| Crystal | Space group | System | Method | Remark | Result | lab value |
|---|---|---|---|---|---|---|
| Sr3Ag2Sn2P4 | P-3m1, no. 164 | - | PET-OMat-S (machine-learned potential) | - | incompressibility 43 GPa | - |
| In7N2P4As | R3m, no. 160 | - | SOGGA | - | theoretical band gap 0.0 eV | - |
| indium disilicate | C2/m, no. 12 | uniaxial strain ε = -2.4% along [010] | DFT (r2SCAN) | - | theoretical minimum vertical band gap 3.730 eV | - |
| Mg3IrAu2 | P4/mmm | - | PET-OMAD-S (machine-learned potential) | without LO-TO splitting | top zone-centre optical mode 316 cm-1 | - |
| WPt2In | P4/mmm, no. 123 | - | PET-MAD-S 1.6 (machine-learned potential) | without LO-TO splitting | top zone-centre optical mode 165 cm-1 | - |
| Sn5S3Se2 | R-3m | - | WC | - | E_form -0.6 eV per atom | - |
| NaClF2 | R-3m, no. 166 | - | DFT-PBEsol | without LO-TO splitting | top zone-centre optical mode 473 cm-1 | - |
| ferroelectric sodium nitrite | - | external pressure of 10 GPa | DFT-PBEsol | - | volume per atom 11 Å³/atom | NaNO2 (Imm2) at ambient pressure: volume = 13.92 Å³/atom (diffraction) |
| chromium tetraboride | Immm, no. 71 | uniaxial strain ε = +1.6% along [100] | MACE-MPA-0 (machine-learned potential) | - | E(ε) − E(0) 2.507 meV/atom; σ_uniaxial (tensile > 0) 6.737 GPa | - |
| MgPtCuTl | F-43m, no. 216 | - | optPBE-vdW | - | electronic density of states near the Fermi level (within about 0.2 eV) 0.327 states/eV per atom; Fermi-surface average of vF 10.23 10⁵ m/s; stiffness matrix element C11 90.28 GPa; stiffness matrix element C12 94.22 GPa; stiffness matrix element C44 37.13 GPa | - |
| Ga5AlN2Sb4 | P3m1, no. 156 | - | DFT-PBEsol | without LO-TO splitting | top zone-centre optical mode 602 cm-1 | - |
| CsNaO2Cl | Cm, no. 8 | - | SevenNet-0 (machine-learned potential) | doubtful: it relaxed to a cell whose proportions differ from the given one's by over 8% | lowest q = 0 optical phonon frequency ν_opt (minus sign if imaginary) 65.79 cm-1 | - |
| Cu4SnSb | P4/mmm, no. 123 | fixed Ag4SnSb cell | DFT (r2SCAN) | - | ⟨dNN⟩ 2.790 Å; mean bond length between the Cu site and its 10 nearest neighbours 3.003 Å | - |
| Cs2SiCl6 | Fm-3m, no. 225 | - | DFT-PBEsol | without LO-TO splitting | top zone-centre optical mode 408 cm-1 | - |
| ordered W0.5Mo0.5S2 | P-6m2, no. 187 | - | rVV10 | - | E_form -0.9 eV per atom | - |
| NaSrCaInBr6 | R3, no. 146 | - | HSE03+SOC | without LO-TO splitting | top zone-centre optical mode 181 cm-1 | - |
| InCl2I | C2/m, no. 12 | - | GW (G0W0 from PBE) | - | theoretical minimum vertical band gap 4.540 eV | - |
| strontium aluminate | C2, no. 5 | - | hybrid DFT (HSE06) | - | theoretical band gap 5.9 eV | SrAl2O4 (P21): optical gap = 6.5 eV (onset of fundamental absorption in VUV spectra) |
| SiWO5 | C2/c, no. 15 | - | r²SCAN+D3(BJ) | - | average high-frequency dielectric constant 4.439; directionally averaged long-wavelength refractive index 2.107 | - |
| ZrVAg | P4/nmm, no. 129 | external pressure of 2.5 GPa | SG4 | - | electronic density of states near the Fermi level (within about 0.2 eV) 0.810 states/eV per atom | - |
| BAl3P3Sb | Pmm2, no. 25 | - | DFT (r2SCAN) | - | E_form -0.3 eV per atom | - |
| Mg2Pb3 | R-3m | +2.4% shear strain between [0001] and [11-20] | DFT (r2SCAN) | - | electronic density of states near the Fermi level (within about 0.2 eV) 0.457 states/eV per atom; E(ε) − E(0) -1.268 meV/atom; stress in shear -0.330 GPa | - |
| Sc2Cd | P63/mmc | - | SevenNet-l3i5 (machine-learned potential) | without LO-TO splitting | top zone-centre optical mode 191 cm-1 | - |
| Pb7CdTe8 | Pmmm | - | DFT (r2SCAN) | - | volume per atom 34 Å³/atom | - |
| Sc2CuZn3 | R-3m, no. 166 | - | PET-OMat-S (machine-learned potential) | - | incompressibility 84 GPa | - |
| BiGaO3 | Cm, no. 8 | external pressure of 9 GPa | DFT (r2SCAN) | doubtful: two programs disagree under PBEsol | static εr 99 | - |
| Mg3ZnGe4O12 | C2, no. 5 | - | rMS-RPBEl | doubtful: it includes the strain energy of another functional's geometry | mixing enthalpy with respect to C2/c MgGeO3 and C2/c ZnGeO3 1.035 meV/atom | - |
| 4H-elemental silver | - | +2.4% [11-20] uniaxial strain, lateral dimensions fixed | hybrid DFT (HSE06) | - | lowest q = 0 optical phonon frequency ν_opt (minus sign if imaginary) 42.13 cm-1 | - |
| NaZnSeH | R-3m, no. 166 | ε_biax = +0.75% in the (11-20) plane | DFT-PBEsol | - | E(ε) − E(0) 0.411 meV/atom; average in-plane normal stress (+ tensile, − compressive) 0.484 GPa | - |
| In3P2 | P-3m1, no. 164 | - | DFT (r2SCAN) | - | lowest q = 0 optical phonon frequency ν_opt (minus sign if imaginary) 56.13 cm-1 | - |
| TaW3 | Immm | +2% biaxial strain in the (001) plane | DFT (r2SCAN) | - | lattice constant a 3.258 Å; unit-cell edge length b 4.607 Å; unit cell dimension c 8.891 Å; D_calc 18.23 g/cm³; ⟨dNN⟩ 2.743 Å; shortest Ta nearest-neighbour distance 2.782 Å | - |
| MgYScPt2 | I-4m2, no. 119 | - | DFT-PBEsol | - | E_form -0.9 eV per atom | - |